Simulation summary

- YNbSe4 (C2/c, No. 15), +2.25% isotropic strain within the (100) plane: DFT-r2SCAN length of lattice vector a 8.144 Å, unit-cell parameter b 14.47 Å, lattice constant c 6.584 Å, ρ 5.386 g/cc, average nearest-neighbour interatomic distance 2.584 Å, distance from selenium to the closest atom in its first coordination shell 2.451 Å
- BaTa2Se2S4 (Cm, No. 8), under an applied pressure of 1 GPa: MS-B86bl CBM effective mass 1.04 m_0
- CaSe2 (C2/c, No. 15): DFT-PBEsol (remark: doubtful: the gap is so narrow that the bands may be crossed or inverted) computed direct gap Eg,dir 0.201 eV
- Ga2S2ClI (Pmm2, No. 25): SCAN+rVV10 (remark: doubtful: it includes the strain energy of another functional's geometry) formation energy per atom -0.77 eV per atom
- Cu2B2SSe3 (Pc): M06-SX (remark: doubtful: it includes the strain energy of another functional's geometry) energy relative to the C2 ordering with 50% unlike pairs 3.525 meV per atom
- InAl2BAs4 (Cm, No. 8): MACE-MPA-0 (machine-learned potential) bulk modulus K 67 GPa
- YAlO3 (Pnma), +2% biaxial strain in the (100) plane: DFT-PBEsol volume 10.4 Å³ per atom [expt.: unstrained YAlO3 (P63/mmc): volume = 12.34 Å³/atom (diffraction)]
- NbRh2Fe (P4/mmm, No. 123): DFT-PBEsol electronic DOS in a window of about ±0.2 eV centered on the Fermi energy 0.965 states/eV per atom, average electron speed at the Fermi level 2.865 10⁵ m/s, spin polarization ratio near the Fermi energy -61.49 %, largest local magnetic moment (spin contribution) 2.809 μ_B, magneto-crystalline anisotropy energy per atom (positive values indicate an easy axis) 0.006 meV per atom, magnetocrystalline anisotropy energy per unit volume (positive values favor an easy axis) 0.064 MJ/m³
- Na6Si2O7 (hexasodium disilicate) (P2/c, No. 13): evGW0@PBEsol computed energy band gap 6.37 eV
- La2LuSn2 (Immm): DFT-PBEsol formation energy per atom -0.70 eV per atom
- Fe5Sn (P4/mmm, No. 123): DFT-HSE06 computed energy band gap 0.00 eV
- HfVO4 (I-4m2, No. 119), lattice fixed to that of HfSnO4: DFT-r2SCAN magnetization M 0.17 μ_B/atom
- IrGeTe4 (P2/m, No. 10): DFT (LDA) (remark: doubtful: it includes the strain energy of another functional's geometry) formation energy per atom -0.20 eV per atom
- ScBi2Se4 (R-3m, No. 166): r2SCAN+rVV10 formation energy per atom -0.82 eV per atom
- CaNiF6 (R-3): DFT-r2SCAN formation energy per atom -2.66 eV per atom
- Ca2MgAsN (P4/mmm, No. 123): DFT-HSE06 shear modulus (VRH average) 61.84 GPa, Young's modulus E in the Hill approximation 144.7 GPa, c11 155.9 GPa, c12 18.84 GPa, c13 36.23 GPa, c33 165.1 GPa